Compound & Symmetry & System & Functional & Remark & ω_max(Γ) [1/cm] & measured \\
\hline
Cd₃HgSeTe₃ & #25 & - & GGA-PBEsol & without LO-TO splitting & 174 & - \\
Pb5SnS4Se2 & P-3m1 & -1.2% biaxial strain in the (11-20) plane & r²SCAN & without LO-TO splitting & 232 & - \\
NO₂ & #204 & at 4 GPa & PET-MAD-S 1.6+D3(BJ) (machine-learned potential) & without LO-TO splitting & 1806 & NO2 (Im-3) at ambient pressure: highest zone-centre phonon = 1724 cm⁻¹ (Raman) \\
magnesium mercury telluride MgHg₆Te₇ & #160 & +1.6% uniaxial strain along [0001] & r²SCAN & without LO-TO splitting & 251 & - \\
Zr4S7Te & R3m & - & GGA-PBEsol & without LO-TO splitting & 320 & - \\
silver zinc indium oxide AgZn₂InO₄ & #121 & -1% uniaxial strain along [110] & PET-MAD-S 1.6 (machine-learned potential) & without LO-TO splitting & 581 & - \\
trirutile-type MgTa₂O₆ & - & +3% biaxial strain in the (001) plane & GGA-PBEsol & without LO-TO splitting & 833 & - \\
Hf₂PtSe₃Te₃ & #8 & -1% uniaxial strain along [010] & rVV10 & without LO-TO splitting & 204 & - \\
Ta₂Nb₂GeSi & #99 & - & r²SCAN & without LO-TO splitting & 399 & - \\
La2Pd2SiAs & P-6m2 & at 2 GPa & HSE & without LO-TO splitting & 287 & - \\
intermetallic RuAl₅ & #47 & - & GGA-PBEsol & without LO-TO splitting & 424 & - \\
ZrRuNiMg & F-43m & - & MACE-MPA-0 (machine-learned potential) & without LO-TO splitting & 300 & - \\
Ni2AuSn2 & P3m1 & at 12 GPa & GGA-PBEsol & without LO-TO splitting & 278 & - \\
platinum zinc nitride Pt₆Zn₂N & #225 & - & HSE & without LO-TO splitting & 470 & - \\
Sr2Sn4Te5S & C2/m & - & HSE & without LO-TO splitting & 221 & - \\
intermetallic SrMgAu₂Ga₂ & #164 & - & PET-OMAD-S (machine-learned potential) & without LO-TO splitting & 222 & - \\
iron indium silicide FeIn₂Si & #194 & - & PET-OMat-S (machine-learned potential) & doubtful: it relaxed to a cell whose proportions differ from the given one's by over 8%; without LO-TO splitting & 314 & - \\
InAl₂PAs₂ & #44 & at 2 GPa & GGA-PBEsol & without LO-TO splitting & 441 & - \\
iron copper sulfide FeCu₄S₄ & #121 & - & GGA-PBEsol & without LO-TO splitting & 376 & - \\
indium gallium antimonide InGa₅Sb₆ & #156 & - & GGA-PBEsol & without LO-TO splitting & 216 & - \\
lanthanum lutetium oxide LaLuO₃ & #156 & at 3 GPa & GGA-PBEsol & without LO-TO splitting & 525 & - \\
magnesium zirconium nitride MgZr₃N & #47 & - & MACE-MPA-0 (machine-learned potential) & without LO-TO splitting & 456 & - \\
orthorhombic SnS & #62 & -0.75% uniaxial strain along [010] & LDA & doubtful: it relaxed to a cell whose proportions differ from the given one's by over 8%; without LO-TO splitting & 273 & - \\
YZrFeAl3 & R3m & - & r²SCAN & without LO-TO splitting & 416 & - \\